First-principles data

We ran DFT-r2SCAN on rhombohedral perovskite lanthanum gallate and found that its atomic volume is 11.8 Å^3/atom. In experiments on it, the volume is 11.91 Å³/atom (diffraction).